Simulation summary

## epsilon-gallium selenide, nanosheet, 3 ML
PBE+D3(BJ) results
computed Eg: 1.25 eV
experimental value: GaSe (two tetralayers, P-6m2): band gap 3.0 eV (few layers, film, 2 layers, 77 K, STS)

## MoRu (P-6m2), (11-20) surface, 4.2 Å film
GGA-PBE results
DOS within ~0.2 eV of EF: 1.356 states/eV per atom

## Hf2TiC3 (P-3m1), Zr substituting for Ti, 1 in 4
r²SCAN results
DOS within ~0.4 eV of EF: 0.127 states/eV per atom

## SrSnS3 (Pnma), (010) surface, 3.9 Å film
PBE0@PBE results
EA: 3.16 eV

## ordered In₀.₅Ga₀.₅P (P3m1), point defect Ga_In× (site 3 of 3), 36-atom cell, chemical potentials of the pure elements
GGA-PBE results
E_form: -0.46 eV

## Sb4SeTe5 (Cm), (010) surface, 8.5 Å film
PBE+D3(BJ) results
EA: 3.85 eV

## TiIn3 (Imm2)
GGA-PBEsol results
volumetric mass density: 7.736 g cm⁻³
⟨dNN⟩: 2.968 Å
lattice constant a: 3.182 Å
cell parameter along the b axis: 10.02 Å
unit-cell edge length c: 5.283 Å
average distance between Ti and its 12 nearest neighbours: 3.084 Å

## In2SeS (R3m), sheet, 1 layer
PET-OMAD-S+D3(BJ) (machine-learned potential) results
cleavage energy Ecl: 0.48 J/m^2

## chalcopyrite MgSiAs2 (I-42d)
r2SCAN+rVV10 results
computed Eg: 1.44 eV
experimental value: optical gap 1.83 eV (at an unstated temperature)

## rhombohedral boron nitride, nanosheet, 1 monolayer
r²SCAN results
valence band maximum below the vacuum level: 6.06 eV

## VP (vanadium phosphide), slab model of the (101̄0) surface, ~8 Å thick, outermost P replaced by Se
GGA-PBEsol results
work function Φ: 4.29 eV

## ordered Mg₀.₅Cd₀.₅Te (P3m1)
HSE06@PBE results
computed Eg: 2.04 eV

## ordered Ge₁.₅Si₁.₅N₄ (P6̄), point defect O_N (next to 3 Ge), x_O = 12.5%
GGA-PBEsol results
lattice constant a: 7.975 Å
unit-cell edge length c: 2.998 Å
average bond length at the dopant site (3 nearest neighbors): 1.936 Å
relative change in mean atomic volume: 3.644 %

## ordered Sn₀.₄Ge₀.₆ (Cm)
PET-OMat-S (machine-learned potential) results
formation enthalpy: 0.04 eV/atom

## NiAgIn₃(112̄0) surface (P3m1), 9.3-Å-thick slab
GGA-PBE results
γ_surf: 0.57 J/m^2

## Sr₂ZrTiO₆ (I4/m)
GGA-PBEsol results
lattice constant a: 5.611 Å
unit-cell edge length c: 8.079 Å
volumetric mass density: 5.356 g cm⁻³
⟨dNN⟩: 2.097 Å
minimum distance between any two atoms: 1.959 Å

## PbSiCTe, sheet
GGA-PBEsol results
computed maximum bandgap in the neighbourhood of the Fermi energy: 0.538 eV
computed E_LUMO − E_HOMO: 0.538 eV

## TaNbAsP (Cm)
GGA-PBEsol results
cell volume per atom: 16.3 A^3/atom

## wurtzite aluminum arsenide(101̄0) surface, 17.4-Å-thick slab
HSE03 results
valence band maximum below the vacuum level: 5.67 eV
experimental value: AlAs (F-43m): ionisation energy 6 eV

## SnWO5 (Pmc21), Nb substituting for Sn, 1 in 4
GGA-PBEsol results
substitutional energy: -4.66 eV

## Na3VO4 (I-42m), Zr substituting for V, 1 in 4
r²SCAN results
lattice constant a: 5.020 Å
unit-cell edge length c: 9.678 Å
average bond length at the dopant site (4 nearest neighbors): 1.964 Å
relative change in mean atomic volume: 3.569 %

## PtPdTe₄ (P2₁/c)
PET-MAD-S 1.6 (machine-learned potential) results
lowest q = 0 optical phonon frequency ν_opt (minus sign if imaginary): 41.58 cm^-1

## ordered Ta₀.₈₇₅Nb₀.₁₂₅C (C2/m), point defect V_Ta× (site 1 of 4), 32-atom cell, chemical potentials of the pure elements
r²SCAN results
remark: doubtful: it includes the strain energy of another functional's geometry
E_form: 4.14 eV

## Na₂GaAlO₄ (Pc), point defect Al_Ga×, 32-atom cell, chemical potentials of the pure elements
GGA-PBEsol results
E_form: -2.81 eV

## VMn7C2 (P4/mmm)
DFT-LDA results
remark: doubtful
DOS within ~0.4 eV of EF: 0.932 states/eV per atom
spin polarisation in the vicinity of the Fermi level: 18.60 %
maximum spin magnetic moment on a single atom: 2.375 Bohr magnetons

## monoclinic gallium oxide(110) surface, 12.0-Å-thick slab
GGA-PBE results
computed Eg: 1.85 eV
experimental value: bulk Ga2O3 (β, C2/m): band gap 4.8 eV (298 K)

## ordered In₀.₈Ga₀.₂P(100) surface (Imm2), 6.1-Å-thick slab
PET-MAD-S 1.6 (machine-learned potential) results
γ_surf: 0.78 J/m^2

## Cu3Au-type HfRh₃(111) surface, 6.8-Å-thick slab
GGA-PBE results
computed Eg: 0.00 eV
experimental value: bulk HfRh3 (Cu3Au type, Pm-3m): band gap 0 eV (a metal, no gap)

## Ta₃TiSi₄ (Fmmm)
PW91 results
remark: doubtful: the cell and its end members may not have kept one structure
mixing energy relative to TiSi and TaSi in the Cmmm structure: -7.116 meV/atom

## ordered Hf₀.₅Zr₀.₅O₂(100) surface (Pmmn), 3.6-Å-thick slab
GGA-PBE results
valence band maximum below the vacuum level: 6.24 eV

## ordered WGe₀.₈Si₁.₂ (P1)
GGA-PBEsol results
lattice constant a: 3.245 Å
cell parameter along the b axis: 6.494 Å
unit-cell edge length c: 10.27 Å

## BiSb₇Te₃Se₃ (Cm)
GGA-PBE results
formation enthalpy: -0.13 eV/atom